Computed values

| crystal | space group | functional | bulk modulus B [GPa] | experiment |
|---|---|---|---|---|
| CsCa3O | P4/nmm | r2SCAN | 7 | - |
| CdRh2Se4 | Fd-3m | r2SCAN+rVV10 | 96 | - |
| CdZnPBr | Pna2_1 | r2SCAN+rVV10 | 40 | - |
| Th2O2S | P-3m1 | r2SCAN | 150 | - |
| Y3AgSiSe7 | P63 | r2SCAN+rVV10 | 64 | - |
| MgGe3O7 | P-1 | r2SCAN | 211 | - |
| GdHf6NbO16 | P1 | r2SCAN | 174 | - |
| nickel ditelluride | P6_3/mmc | r2SCAN | 36 | NiTe2 (P-3m1): bulk modulus = 53.3 GPa (synchrotron powder XRD at room temperature) |
| Cs2Ir2Cu4P5 | I4/mmm | PBEsol | 61 | - |
| ScFe6Sn5Ge | P-6m2 | r2SCAN | 110 | - |
| BaZn2As2 | P-3m1 | r2SCAN | 58 | - |
| CaMgCu2Al2 | Cmmm | PBEsol | 71 | - |
| BiMgTaO6 | P4_2nm | r2SCAN+rVV10 | 167 | - |
| vanadium(V) oxide | Pnma | r2SCAN | 38 | V2O5 (Pmmn): bulk modulus = 50 GPa |
| LiBaThZnSi2 | P3m1 | r2SCAN | 58 | - |
| Pt6ZnAl | P4/mmm | r2SCAN | 242 | - |
| PtBiSb | P3m1 | r2SCAN+D4 | 46 | - |
| ordered BeGe0.5Si0.5N2 | I-42m | r2SCAN | 233 | - |
| CsBaAu2Sb2 | P-3m1 | r2SCAN+rVV10 | 40 | - |
| Mg2Zn2PBr5 | P2_1/m | r2SCAN | 29 | - |
| GdNb15C16 | Im-3m | r2SCAN | 294 | - |
| NiThO3 | Pnma | r2SCAN+U | 178 | - |
| rock-salt SrTe | Fm-3m | r2SCAN | 35 | bulk modulus = 39.5 GPa (powder) |
| RhSiSe | P2_1/c | r2SCAN | 139 | - |
| silver tetrachloropalladate | P4/ncc | r2SCAN | 28 | - |
| CuWO4 | Cmmm | r2SCAN+U | 111 | CuWO4 (triclinic cuproscheelite, P-1): bulk modulus = 139 GPa (high-pressure powder x-ray diffraction) |
| actinium triiodide | P6_3/m | r2SCAN+rVV10 | 25 | - |
| Si4N5 | R-3 | r2SCAN | 201 | - |
| NaMo3Se3 | P6_3/mmc | r2SCAN+rVV10 | 44 | - |
| Ti7Mo2C6Sb2 | C2/m | r2SCAN | 164 | - |
| Y5IrSn3 | P6_3/mcm | r2SCAN | 64 | - |
| TaMoS3 | P6322 | r2SCAN | 122 | - |